With Tersoff (force field), we obtain for ZnO (F-43m) (-3% biaxial strain in the (110) plane) (remark: without LO-TO splitting) a highest phonon wavenumber at q = 0 (without LO–TO splitting) of 737 cm⁻¹. As measured, unstrained ZnO (P63mc) has a highest zone-centre phonon of 551.7 cm⁻¹ (single crystal, 10 K, inelastic neutron scattering).